ZrTiN2 (Pmmn), (010) surface, 4.4 Å film | PBEsol | mean distance to the nearest neighbour 2.112 Å | distance between the film's outermost nuclei 2.249 Å | shortest distance between two atoms 2.063 Å
(11-20) trigonal In3 P2 Sb1 surface (#156), 8.6 Å thick film | revPBE | electron affinity 3.57 eV
orthorhombic Cd1 Hg2 Mg1 Se4 (#25) | PBEsol+D3 | calculated gap between filled and empty levels 0.091 eV
orthorhombic Ni1 Pt3 Si4 (#26) | MACE-MPA-0 (machine-learned potential) | volume 14.5 Å³/atom
monoclinic Ge3 Hf1 N8 Si2 (#5) | LDA | calculated band gap 1.93 eV
(100) antiferrodistortive strontium titanate surface, 11.1 Å thick film | PBE | calculated smallest direct gap 2.552 eV [observed: bulk SrTiO3 (I4/mcm): band gap 3.2 eV (single crystal, 4.2 K, spectroscopic ellipsometry)]
(010) FeB-type zirconium monosilicide surface, 7.5 Å thick film | LDA (remark: doubtful: it includes the strain energy of another functional's geometry) | surface energy 2.14 J/m2
(010) monoclinic Al1 As2 In2 P1 surface (#8), 8.4 Å thick film | RPBE+D3 | ionization potential 5.13 eV
InGaN2 (Pmc21), (010) surface, 11.7 Å film | PBEsol | electron affinity 4.63 eV
monoclinic Al3 Ga1 N6 Sc2 (#8) | PET-OMAD-S (machine-learned potential) | formation energy -1.33 eV/atom
hexagonal Al2 N3 Sc1 (#186), neutral nitrogen vacancy (VN) (next to 1 Al and 3 Sc), 48-atom cell, μi = μi(pure element) | MACE-MPA-0 (machine-learned potential) | formation energy 4.37 eV
tetragonal iron selenide (#129), two-dimensional structure, 1 monolayer | rev-vdW-DF2 (remark: doubtful) | mean distance to the nearest neighbour 2.299 Å | height between the outermost atoms 2.813 Å | lattice constant a 3.637 Å
monoclinic ordered Ga₀.₆Al₀.₄Sb (#8), neutral gallium vacancy (VGa) (site 2 of 3), 30-atom host supercell | PBEsol (remark: doubtful: the moment doesn't fit the electron count, so bands are partly filled on this k-mesh) | net spin moment of the cell 0.899 μB | largest spin moment on one atom 0.070 μB
orthorhombic ordered Ge₀.₂₅Si₀.₇₅ (#51) | r2SCAN | lattice constant a 3.884 Å | lattice constant b 3.884 Å | lattice constant c 10.97 Å | density 3.148 g/cm³ | mean distance to the nearest neighbour 2.368 Å | shortest distance between two atoms other than H 2.357 Å
cubic Al1 Os2 Ta1 (#225), gallium at the aluminum position (GaAl), on 1 of 8 sublattice sites | PBE | density of states within about 0.4 eV of the Fermi level 0.067 states/eV per atom
hexagonal Bi1 C2 V1 (#186), two-dimensional structure, 3L | r2SCAN (remark: doubtful) | work function 5.86 eV